DFT results

Formula	Space group	System	observed	Functional	Remark	Result
purple plague (Al₂Au)	Fm3̄m	-	-	GGA-PBEsol	-	electronic DOS in a window of about ±0.4 eV centered on the Fermi energy 0.302 states/eV per atom
Cd₂ZnCaO₄	P4̄2m	-	-	LDA	-	electron effective mass 0.22 m₀
InAlSbAs	P3m1	-	-	SevenNet-0 (machine-learned potential)	-	shear modulus (VRH average) 17.14 GPa; polycrystalline Young's modulus (Hill) 45.97 GPa; C11 68.08 GPa; C12 36.93 GPa; C13 35.05 GPa; C33 85.66 GPa
SnZrS₄	P2/m	-	-	PET-OMat-S+D3(BJ) (machine-learned potential)	without LO-TO splitting	highest-frequency Γ mode without LO–TO splitting 332 cm^-1
GeSi₅	Imm2	-	-	GGA-PBE	-	lattice parameter a 3.898 Å; cell length b 11.69 Å; length of lattice vector c 5.507 Å; mass density 2.821 g/cc; average nearest-neighbour interatomic distance 2.374 Å; smallest separation between two non-hydrogen atoms 2.366 Å
pyrite-type ZnS₂	-	-	-	GGA-PBEsol	-	cell volume per atom 17 Å³/atom
sinoite (Si₂N₂O)	-	neutral O vacancy, 30-atom host supercell, chemical potentials taken from the elemental phases	-	MACE-MPA-0 (machine-learned potential)	-	formation energy 6.1 eV
β-SrSi₂	I4₁/amd	-	formation enthalpy = -0.4177 eV/atom (298 K, Knudsen effusion mass spectrometry and weight loss)	PBE+D3	doubtful: it includes the strain energy of another functional's geometry	enthalpy of formation -0.4 eV per atom
corundum-type Ti₂O₃	R3̄c	(0001) facet, 7.0 Å thick	-	GGA-PBE	-	electronic DOS in a window of about ±0.2 eV centered on the Fermi energy 1.233 states/eV per atom
ordered Sc₀.₅In₀.₅N	Pmm2	C-on-N substitution (site 5 of 6), C doping level: 16.7%	-	r²SCAN	doubtful: the moment doesn't fit the electron count, so bands are partly filled on this k-mesh	total spin magnetic moment of the cell 0.778 Bohr magnetons; maximum local spin moment 0.287 Bohr magnetons
NiPtRu₂	P4mm	(110) facet, 7.6 Å thick	-	GGA-PBE	-	electron work function 5.1 eV
ordered Hf₀.₅Ti₀.₅Ge	Amm2	(010) facet, 3.8 Å thick	-	GGA-PBEsol	-	electron work function 4.2 eV
ordered In₀.₅Al₀.₅P₀.₅Sb₀.₅	R3m	(112̄0) facet, 4.3 Å thick	-	revTPSS	doubtful: it includes the strain energy of another functional's geometry	surface energy γ 0.5 J/m2
AlN	-	C-on-N substitution, +0.75% biaxial strain in the (0001) plane, 1/18 doping	-	GGA-PBEsol	-	maximum local spin moment 0.276 Bohr magnetons
Hf2ZrTi2N5	Imm2	(010) surface, 6.6 Å film	-	LDA	-	electronic DOS in a window of about ±0.2 eV centered on the Fermi energy 0.368 states/eV per atom
HfSTe	-	sheet, under +2% of biaxial strain in its plane	-	GGA-PBE	-	lattice parameter a 3.875 Å; geometric thickness (center to center of the outermost atoms) 3.130 Å
Hf₂ZrGeO₈	Pmm2	-	-	r²SCAN0	-	computed band gap 6.6 eV
B1 HoN	-	(001) facet, 4.8 Å thick	-	GGA-PBE	-	electronic DOS in a window of about ±0.2 eV centered on the Fermi energy 2.096 states/eV per atom; DOS spin polarization near EF -97.78 %; maximum local spin moment 3.956 Bohr magnetons
NiCoSi₄	P4/mmm	(101) facet, 6.2 Å thick	-	GGA-PBEsol	-	surface energy γ 1.5 J/m2
ordered Mg₀.₅Cd₀.₅HfRe₂Fe₂	P1	-	-	rev-vdW-DF2	doubtful: it includes the strain energy of another functional's geometry	enthalpy of formation -0.1 eV per atom
MgO	-	-	a = 4.2 Å (periclase, fully sintered)	LDA	-	lattice parameter a 4.162 Å
B2 KCl	Pm-3m	(110) surface, 8.1 Å film	KCl (Fm-3m): electron affinity = 0.6 eV (published photoelectric threshold minus luminescence-excitation gap)	PBE+D4	-	electron affinity χ 1.4 eV
HfZrTi2O8	I-4m2	neutral Ti vacancy (site 2 of 2), 36-atom cell	-	GGA-PBEsol	-	mean outward displacement of first-shell atoms from the defect site 0.202 Å; maximum host-atom displacement 0.304 Å
Ni₂YSi₂	I4/mmm	(100) facet, 3.9 Å thick	-	GGA-PBE	-	electron work function 4.3 eV